Crystal & Symmetry & Case & Functional & Remark & Result & measured \\
\hline
NaLiVF₆ & P312 & - & PBEsol & - & atomic volume 11.3 Å³/atom & - \\
Ca₂MgAg₄Al₃ & P4̄m2 & - & r2SCAN & - & bulk elastic modulus 63 GPa & - \\
V₁₁Ir & Immm & - & HSE06 & - & N(E) within ~0.4 eV of EF 0.914 states/eV per atom & - \\
Ag3TeSe3Br & R3m & - & HSE06 & - & calculated lowest direct bandgap 1.895 eV & - \\
Be₄CdSnS₆ & P2/m & - & r2SCAN & doubtful: it includes the strain energy of another functional's geometry & formation energy per atom -0.50 eV atom⁻¹ & - \\
Cu3VSe2Te2 & Cmm2 & Cmm2 order & PBEsol0 & - & calculated VBM–CBM gap 2.02 eV & - \\
AgAuZnSiTe₄ & I4̄ & - & PBEsol & - & atomic volume 28.9 Å³/atom & - \\
rh-In₂O₃ & - & under uniaxial strain of -4.5% in the [11̄00] direction & r2SCAN & - & calculated VBM–CBM gap 1.74 eV & unstrained In2O3 (rhombohedral (corundum-type), from the matched diffraction card and hexagonal indexing, R-3c): optical gap = 3.08 eV (powder, UV-visible absorption) \\
InHBr₂ & I4/mcm & - & SG4 & doubtful: it relaxed to a cell whose proportions differ from the given one's by over 8% & formation energy per atom -0.46 eV atom⁻¹ & - \\
Sc4AsSe3 & I4/mmm & - & BEEF-vdW & - & formation energy per atom -1.53 eV atom⁻¹ & - \\
Cu₂MnSiSSe₃ & Cm & - & PET-OMat-S (machine-learned potential) & - & bulk elastic modulus 66 GPa & - \\
Pt3AuZn4 & P4/mmm & - & BEEF-vdW & - & formation energy per atom -0.45 eV atom⁻¹ & - \\
Ti3Sn & Cmcm & - & OFR2 & - & N(E) within ~0.2 eV of EF 0.959 states/eV per atom & - \\
SnAl₂O₄ & Cmcm & - & evGW0@r²SCAN & - & calculated lowest direct bandgap 3.333 eV & - \\
NbP₂ & C2/m & ε_biax = -2% in the (010) plane & r2SCAN & - & unit-cell parameter a 8.693 angstrom; lattice parameter b 3.337 angstrom; unit cell dimension c 7.407 angstrom; ρ_calc 5.476 g/cm³; nearest-neighbor distance averaged over all atoms 2.423 angstrom; shortest Nb–neighbor distance in the first coordination shell 2.543 angstrom & unstrained NbP2 (C2/m): density = 5.392 g/cm³ (X-ray) \\
LiPO₂ & P2₁/m & - & HSE06+D3 & - & calculated lowest direct bandgap 4.788 eV & - \\
Ti₃MoAlCo & Amm2 & - & r2SCAN & - & magnetization M 0.10 Bohr magnetons per atom & - \\
MnFe2PdPt2 & P4mm & on the lattice of MnFe2PdNi2 & MACE-MPA-0 (machine-learned potential) & - & arithmetic mean of the Voigt and Reuss shear moduli 131.7 GPa; Young's modulus (Voigt–Reuss–Hill average) 346.6 GPa; stiffness matrix element C11 481.8 GPa; stiffness matrix element C12 141.1 GPa; stiffness matrix element C13 284.0 GPa; stiffness matrix element C33 491.6 GPa & - \\
YCu₄Al₂ & I4/mmm & ε_biax = -2.4% in the (001) plane & r2SCAN & - & out-of-plane strain ε⊥ for the (001) orientation 1.089 % & - \\
CaTiPb₂O₆ & F4̄3m & - & EV93 & - & mean electronic dielectric constant ε∞ 6.186; orientationally averaged refractive index in the long-wavelength limit 2.487; birefringence Δn (ne − no) 0.000 & - \\
Ga₂B₃N₅ & Cm & ε_biax = +1.5% in the (010) plane & r2SCAN & - & electron effective mass m* 0.44 m0 & - \\
C2HgN2Se2 & C2/m & - & HSE06+D3 & - & calculated VBM–CBM gap 2.91 eV & - \\
ZrTa₂Ti₃Ge₂Si & Amm2 & - & optB86b-vdW & - & N(E) within ~0.2 eV of EF 0.370 states/eV per atom & - \\
BaTeBr & Immm & - & r²SCAN+D4 & - & calculated lowest direct bandgap 1.205 eV & - \\